Calculated properties

PBE run on Nb3CP2 (R32), neutral O interstitial, 24-atom cell finished: D(E) averaged from about 0.4 eV below to about 0.4 eV above EF = 0.466 states/eV per atom
r2SCAN run on WSeTe (P63mc), sheet, 1 layer (remark: doubtful) finished: E_vac − E_CBM = 3.94 eV
MACE-MPA-0 (machine-learned potential) run on palladium monosilicide (PdSi) (P213, no. 198), (001) face, 7.3 Å slab finished: E_surf = 0.74 J/m2
PBE run on palladium(II) selenide (PdSe) (P63/mmc, no. 194) finished: ΔHf = -0.26 eV/atom
HSE06@PBE run on Al3P2As (Imm2, no. 44) finished: calculated energy band gap = 2.15 eV
PBEsol+D3 run on potassium (K), (110)-oriented film, ≈11 Å thick, K → Mg substitution at the outermost K sites finished: electron work function = 3.19 eV
rSCAN run on PbFCl-type SrFCl, oxygen incorporated on the fluorine sublattice (O_{F}), 25% O-doped finished: M_tot per cell = 1 μB, highest spin moment of any atom = 0.850 μB
PBE run on (11-20) ZnSiSe3 surface (R3c, no. 161), 9.7 Å slab (remark: doubtful: the cells may differ in a second way, such as a distortion that only some of them made, so their differences needn't come from the stated change) finished: E_surf = -0.53 J/m2
LDA run on ZrOS (P213), N substituting for O, 1 in 8 finished: calculated largest Eg near the Fermi energy = 2.208 eV, calculated energy of the lowest unoccupied state relative to the highest occupied state = 0.000 eV
PBEsol run on silver gallium oxide (AgGaO2) (P3m1, no. 156), (11-20) face, 7.8 Å slab finished: E_surf = -0.06 J/m2
AM05 run on CsCl-type cesium hydride (Pm-3m, no. 221), neutral interstitial cesium (Cs_{i}), supercell of 32 atoms (remark: doubtful: the moment doesn't fit the electron count, so bands are partly filled on this k-mesh) finished: M_tot per cell = 0.852 μB, highest spin moment of any atom = 0.186 μB
LAK run on (100) NaMgAs surface (P4/nmm, no. 129), 10.9 Å slab finished: E_vac − E_CBM = 3.07 eV
PBEsol run on InGaAl2P3As (Cm) (remark: doubtful: it includes the strain energy of another functional's geometry) finished: formation energy referenced to the Cm phases of Ga2Al2P3As and In2Al2P3As = 2.368 meV/atom
HSE06@PBE run on WMoS2Te2 (Cm, no. 8), two-dimensional structure, 2 monolayers finished: calculated minimum vertical band gap = 1.634 eV
PBE+D3(BJ) run on In2Ga2SSe3 (P3m1, no. 156), bromine incorporated on the sulfur sublattice (Br_{S}), substituted fraction x = 1/4 (remark: doubtful: the moment doesn't fit the electron count, so bands are partly filled on this k-mesh) finished: M_tot per cell = 0.556 μB, highest spin moment of any atom = 0.032 μB
HSE06 run on (100) TaNbO5 surface (Pmn21, no. 31), 9.6 Å slab finished: ionization potential (IP) = 7.29 eV
PBEsol run on bismuth selenoiodide (BiSeI) (Pnma, no. 62), (010) face, 8.4 Å slab finished: E_vac − E_CBM = 4.17 eV; vs measured: BiSeI (Pnma): electron affinity = 4.1 eV (film, UPS ionisation energy minus the measured optical gap)
PBEsol run on CuIrAl (Pmmm) finished: unit-cell parameter a = 2.781 angstrom, b = 4.103 angstrom, c-axis length = 4.224 angstrom
PET-OMat-S (machine-learned potential) run on MnFe3 (R-3m, no. 166) finished: VRH shear modulus G = 74.43 GPa, VRH-averaged elastic modulus E = 116.4 GPa, stiffness matrix element C11 = 181.0 GPa, stiffness matrix element C12 = -24.69 GPa, stiffness matrix element C13 = -73.12 GPa, stiffness matrix element C33 = 223.0 GPa
PET-OMat-S (machine-learned potential) run on Al4HfZrC5 (Cm), Ge substituting for Al (site 2 of 4), 1 in 12 finished: substitution energy E_sub = 0.69 eV
PBE run on YAlN2 (P4/mmm, no. 123) finished: stiffness matrix element C44 = 144.0 GPa
PBEsol run on (010) Zn4S3Se surface (Cm, no. 8), 3.8 Å slab finished: ionization potential (IP) = 6.21 eV
PBEsol run on SnGe6C (P3m1, no. 156), neutral vacant germanium site (Va_{Ge}) (site 4 of 6), supercell size: 32 atoms, reference: pure elements finished: defect formation energy = 2.00 eV
HSE03 run on (100) GeSc2Te4 surface (I-4m2, no. 119), 8.9 Å slab finished: E_vac − E_CBM = 3.97 eV
r2SCAN+D3(BJ) run on tungsten disulfide (WS2) (P63/mmc, no. 194), phosphorus incorporated on the sulfur sublattice (P_{S}), substituted fraction x = 1/16 (remark: doubtful: it includes the strain energy of another functional's geometry) finished: substitution energy E_sub = 1.95 eV
PBEsol run on BaSrSi4 (P2/m, no. 10), aluminum incorporated on the silicon sublattice (Al_{Si}) (site 1 of 2), substituted fraction x = 1/16 finished: D(E) averaged from about 0.4 eV below to about 0.4 eV above EF = 0.333 states/eV per atom
PBE+D3 run on (010) Mg4CdO5 surface (Immm, no. 71), 6.5 Å slab (remark: doubtful: it includes the strain energy of another functional's geometry) finished: E_surf = 1.17 J/m2
PBEsol run on SrAlSi (P-6m2), Sb substituting for Si, 1 in 8 finished: D(E) averaged from about 0.4 eV below to about 0.4 eV above EF = 0.417 states/eV per atom
PW91 run on In4AlGa3Se4Te4, two-dimensional structure (remark: doubtful: it includes the strain energy of another functional's geometry) finished: ΔE_mix vs. isostructural 2D InGaSeTe and 2D InAlSeTe = -2.817 meV/atom
PET-OMat-S (machine-learned potential) run on Ti2PdZn (P4mm, no. 99) finished: bulk elastic modulus = 125 GPa
PBEsol run on (110) LuReNiAl surface (F-43m, no. 216), 6.7 Å slab finished: D(E) averaged from about 0.2 eV below to about 0.2 eV above EF = 1.010 states/eV per atom
PBE run on anti-Ruddlesden-Popper Sr4Sb2O, bismuth incorporated on the strontium sublattice (Bi_{Sr}) (14-fold site), 5% Bi-doped finished: calculated largest Eg near the Fermi energy = 0.683 eV, calculated energy of the lowest unoccupied state relative to the highest occupied state = 0.000 eV